compound & space group & case & theory & volume [Å³/atom] & observed \\
\hline
Ti$_2$ReNi$_2$Ga & P$\bar{3}$m1, No. 164 & - & DFT-PBEsol & 13.2 & - \\
Mg3Nb2O8 & P21/c & - & DFT-r2SCAN & 14.2 & - \\
Y$_3$Ga$_5$O$_{12}$ garnet & - & - & DFT-HSE06 & 11.6 & volume = 11.55 Å³/atom (diffraction) \\
ScTaRe$_3$Al & P6$_3$mc, No. 186 & - & DFT-r2SCAN & 16.4 & - \\
BiZr$_7$W$_{16}$O$_{64}$ & R3, No. 146 & - & DFT-r2SCAN & 17.8 & - \\
BaAlC & R$\bar{3}$m, No. 166 & - & r2SCAN+rVV10 & 27.4 & - \\
KInB$_2$N$_2$ & P$\bar{3}$m1, No. 164 & - & DFT-r2SCAN & 21.7 & - \\
Ni$_2$Pd$_4$GaSi$_5$ & Pmc2$_1$, No. 26 & - & DFT-r2SCAN & 13.9 & - \\
La$_3$B$_3$N & C2/m, No. 12 & - & DFT-r2SCAN & 19.6 & - \\
Y2MgGeO6 & P21/c & - & DFT-r2SCAN & 10.9 & - \\
Cd4ZnBe3S8 & P-4 & - & r2SCAN+rVV10 & 19.6 & - \\
TiRh4SnBi2 & I4/mmm & - & DFT-r2SCAN & 17.9 & - \\
Sr$_3$Po$_2$Br$_2$ & R$\bar{3}$m, No. 166 & - & r2SCAN+rVV10 & 38.2 & - \\
Ca$_2$Mg$_{12}$Mn$_4$Rh$_9$Pd$_8$ & P$\bar{3}$m1, No. 164 & - & DFT-r2SCAN & 16.2 & - \\
BiMg$_2$TaO$_6$ & R3, No. 146 & - & DFT-r2SCAN & 11.9 & - \\
AgNiVO4 & R-3 & - & r2SCAN+rVV10 & 13.2 & - \\
CsCl-type nickel beryllide & - & NSP calculation & DFT-r2SCAN & 8.7 & - \\
Pd$_3$Zn$_{23}$ & R3m, No. 160 & - & DFT-r2SCAN & 14.1 & - \\
BaSrSc$_8$Os$_6$Sb$_2$ & P4mm, No. 99 & - & DFT-r2SCAN & 21.7 & - \\
wurtzite indium antimonide & - & - & r2SCAN+rVV10 & 34.8 & InSb (F-43m): volume = 33.98 Å³/atom (diffraction) \\
GeSb$_6$Te$_2$ & P$\bar{3}$m1, No. 164 & - & r2SCAN+D4 & 29.3 & - \\
Ti$_3$Tl$_2$B$_4$ & P$\bar{3}$m1, No. 164 & - & DFT-r2SCAN & 12.9 & - \\
ThNiRhGa$_2$ & P4/nmm, No. 129 & - & DFT-r2SCAN & 17.4 & - \\
aluminum oxyhydroxide & C2/m, No. 12 & - & DFT-r2SCAN & 7.6 & AlO(OH) (Pnma): volume = 7.38 Å³/atom (diffraction) \\